Computed values

TiC10 in Cmmm; r2SCAN; formation energy per atom 0.1 eV per atom
trigonal Hf2 Ni9 Zr1 in No. 164; PBEsol; formation energy per atom -0.5 eV per atom
trigonal Ga1 In1 Se1 in No. 156; r2SCAN+rVV10; formation energy per atom -0.3 eV per atom
monoclinic Mo2 O7 Zr1 in No. 14; r2SCAN+rVV10; formation energy per atom -2.6 eV per atom
Fe7Ir2 in P-3m1; r2SCAN; formation energy per atom -0.1 eV per atom
monoclinic Bi3 Sc3 Si4 in No. 10; r2SCAN+rVV10; formation energy per atom -0.5 eV per atom
tetragonal Ge1 Mo9 in No. 123; r2SCAN; formation energy per atom 0.0 eV per atom
tetragonal C4 Hf1 Zr4 in No. 87, non-spin-polarized; r2SCAN; formation energy per atom -0.9 eV per atom
monoclinic As1 Mo1 Na1 S1 in No. 6; r2SCAN+rVV10; formation energy per atom -0.7 eV per atom
orthorhombic Co1 Pd5 Ti2 in No. 63; r2SCAN; formation energy per atom -0.5 eV per atom
Sc2ZrFe2Ru4Sb3 in I4/mmm; PBEsol; formation energy per atom -0.5 eV per atom
rhombohedral In2 Se3 in No. 160; r2SCANh; formation energy per atom -0.7 eV per atom [lab value: formation enthalpy = -275.8 kJ/mol (recommended value from an assessment of experiments)]